{"formula": "fcc platinum", "experimental value": "shear modulus 64.2 GPa, Young's modulus 170 GPa (fcc), C11 348.7 GPa (single crystal, 300 K, inelastic X-ray scattering), C12 251 GPa (fcc)", "xc": "PBEsol", "electronic DOS in a window of about ±0.2 eV centered on the Fermi energy [states/eV per atom]": 1.798, "average Fermi velocity [10⁵ m/s]": 4.331, "G_Hill [GPa]": 65.62, "E_VRH [GPa]": 183.1, "C11 [GPa]": 357.5, "C12 [GPa]": 256.5}
{"formula": "WMoN2", "sg": "P3m1, #156", "case": "(0001) biaxial strain, ε = +1%", "xc": "vdW-DF-cx", "electronic DOS in a window of about ±0.2 eV centered on the Fermi energy [states/eV per atom]": 0.337}
{"formula": "WCrP2Cl2", "sg": "P-6m2", "case": "at 0.5 GPa", "xc": "LDA (VWN)", "electronic DOS in a window of about ±0.2 eV centered on the Fermi energy [states/eV per atom]": 0.821}
{"formula": "ThAu2", "sg": "P6/mmm, #191", "case": "3 GPa", "xc": "r2SCAN", "electronic DOS in a window of about ±0.2 eV centered on the Fermi energy [states/eV per atom]": 0.551, "average Fermi velocity [10⁵ m/s]": 5.290}
{"formula": "manganese bismuth", "sg": "P63/mmc, #194", "experimental value": "ordered moment 4 μB (low-temperature phase, NiAs type, for Mn, 10 K, neutron diffraction)", "xc": "AM05", "electronic DOS in a window of about ±0.2 eV centered on the Fermi energy [states/eV per atom]": 0.491, "average Fermi velocity [10⁵ m/s]": 5.340, "spin polarisation of the electronic states near the Fermi level [%]": 2.18, "maximum local spin moment [μB]": 3.415}
{"formula": "WHfS3Se", "case": "2D slab", "xc": "PBE", "electronic DOS in a window of about ±0.2 eV centered on the Fermi energy [states/eV per atom]": 0.539}
{"formula": "PbGeSbAs", "sg": "R3m, #160", "xc": "rev-vdW-DF2", "electronic DOS in a window of about ±0.2 eV centered on the Fermi energy [states/eV per atom]": 0.355, "average Fermi velocity [10⁵ m/s]": 9.644}
{"formula": "WMnO4", "sg": "Cmmm", "experimental value": "WMnO4 (P2/c): ordered moment 4.42 μB (for Mn)", "xc": "LAK", "electronic DOS in a window of about ±0.2 eV centered on the Fermi energy [states/eV per atom]": 0.233, "spin polarisation of the electronic states near the Fermi level [%]": 55.72, "maximum local spin moment [μB]": 4.119}